DFT results

According to DFT (r2SCAN), YGe2TaO8 (I-4m2) has a cell volume per atom of 11.9 Å3/atom. According to MACE-MPA-0+D3(BJ) (machine-learned potential), HfZrS₄ (P3̄m1, trigonal) (+0.75% biaxial strain in the (0001) plane) has a cell volume per atom of 22.1 Å3/atom. In the lab, CoS (P63/mmc) shows a volume of 12.66 Å³/atom (diffraction). At the mBEEF level, NiAs-type CoS shows a cell volume per atom of 12.3 Å3/atom. According to PET-OMat-S (machine-learned potential), Nb₃FeRh₂ (P4/mmm, tetragonal) has a cell volume per atom of 15.5 Å3/atom. At the MACE-MPA-0 (machine-learned potential) level, BaSrBi2O2Se3 (Cm) shows a cell volume per atom of 26.6 Å3/atom. At the DFT-PBEsol level, MgZnTl2F6 (Fm-3m) shows a cell volume per atom of 13.7 Å3/atom. When Sr3Ti2O7 (I4/mmm) is measured, the volume is 12.92 Å³/atom (diffraction). At the r2SCAN+D3(BJ)-ATM level, Ruddlesden–Popper Sr₃Ti₂O₇ (I4/mmm, tetragonal) shows a cell volume per atom of 12.8 Å3/atom. In the lab, unstrained HfGe2 (Cmcm) shows a volume of 18.03 Å³/atom (diffraction). According to DFT-PBEsol, HfGe2 (Cmcm) (-1.5% biaxial strain in the (010) plane) has a cell volume per atom of 17.1 Å3/atom. At the PET-OMAD-S (machine-learned potential) level, ScInN₂ (Pmmn, orthorhombic) (-1% uniaxial strain along [001]) shows a cell volume per atom of 11.8 Å3/atom. According to r2SCAN+D3(BJ), NbSnS₂Se₂ (P3̄m1, trigonal) (-1.2% biaxial strain in the (0001) plane) has a cell volume per atom of 22.1 Å3/atom. According to DFT (r2SCAN), wurtz-stannite MnCu₂SiS₄ has a cell volume per atom of 18.4 Å3/atom. According to vdW-DF-cx, ScPdAs (F-43m) has a cell volume per atom of 18.9 Å3/atom.